Computed values

crystal	space group	case	observed	method	remark	result
cubic elpasolite Cs$_{2}$KMnF$_{6}$	-	-	-	r2SCAN0	-	net magnetic moment 0.40 μB per atom
tetragonal Nb$_{5}$Ge$_{3}$	-	-	-	r2SCAN0	-	net magnetic moment 0.06 μB per atom
Mg3Al2Si3O12	Ia-3d	on the r2SCAN structure	band gap 8.7 eV (pyrope, 300 K, normal-incidence specular reflectance)	B3LYP	-	calculated least direct gap 7.57 eV
zinc-blende CdS	F-43m	-	CdS (P63mc): longitudinal speed of sound 4.5 km/s (300 K), transverse speed of sound 1.76 km/s, Debye temperature 219 K	MS2	-	longitudinal speed of sound 4.18 km/s; transverse speed of sound 1.89 km/s; Debye temperature 213 K
2H-WSe$_{2}$	-	-	a = 3.282, c = 12.96 Å (2H hexagonal, quoted from earlier work)	B3LYP	it relaxed far from the starting structure	lattice constant a 3.361 Å; lattice constant c 22.481 Å
cubic SiB$_{6}$	-	-	volume 10.06 Å³/atom (diffraction)	revPBE	-	volume 10.2 Å³ per atom
PtAs2	Pa-3	-	band gap 0.5 eV	AM05	-	calculated band gap 0.23 eV
wolframite-type MnMoO$_{4}$	-	-	-	hybrid DFT (HSE06)	-	calculated least direct gap 2.94 eV
ScNi$_{2}$	Fd-3m	-	volume 13.84 Å³/atom (diffraction)	AM05	-	volume 13.2 Å³ per atom
β-AgI	P63mc	-	band gap 2.8 eV (wurtzite, 300 K)	RPBE	-	calculated least direct gap 1.56 eV
antifluorite Li$_{2}$Te	-	-	-	HSE06+D3	-	calculated least direct gap 4.44 eV
Sr2CdGe2OS6	P-421m	-	a = 9.573 Å (tetragonal)	vdW-DF-cx	-	lattice constant a 9.600 Å; lattice constant c 6.170 Å
Cs	Fm-3m	-	-	AM05	-	lattice constant a 7.785 Å
CsCl-type IrAl	-	-	a = 2.983 Å (CsCl type)	HSEsol	-	lattice constant a 2.968 Å
cubic Sc$_{2}$O$_{3}$	-	with r2SCAN cell and atomic positions	band gap 6.0 eV (approximate)	HSE06 with spin-orbit coupling	-	calculated band gap 5.68 eV
skutterudite CoAs3	Im-3	-	-	r2SCAN+D4	-	elastic constant C33 279 GPa; elastic constant C44 90.9 GPa; elastic constant C66 90.9 GPa
cubic CaTiO3	Pm-3m	-	CaTiO3 (Pnma): volume 11.18 Å³/atom (298 K, diffraction)	AM05	-	volume 11.4 Å³ per atom
Tl$_{3}$CuNb$_{2}$Se$_{12}$	P2$_{1}$/c	at the r2SCAN+rVV10 geometry	-	hybrid DFT (HSE06)	it relaxed far from the starting structure	calculated least direct gap 1.67 eV
omega-WB$_{2}$	-	-	-	r2SCAN+D4	-	formation energy -0.36 eV per atom
K6Yb3P5S20	C2/c	-	-	revPBE+D3	it relaxed far from the starting structure	formation energy -1.01 eV per atom
hexagonal Mn$_{3}$Ge	-	-	-	revPBE+D3	-	formation energy -0.20 eV per atom
tetragonal BaWO$_{4}$	-	-	-	hybrid DFT (HSE06)	-	isotropic shear modulus 25.6 GPa; isotropic Young's modulus 67.2 GPa; isotropic Poisson's ratio 0.310; elastic constant C11 94.8 GPa; elastic constant C12 50.7 GPa; elastic constant C13 40.4 GPa
antifluorite Mg2Ge	Fm-3m	-	electronic permittivity 13.9	DFT (PBE)	-	electronic permittivity 16.9
Cs$_{3}$Bi$_{2}$Br$_{9}$ perovskite	-	-	-	HSE06+D3	-	formation energy -1.38 eV per atom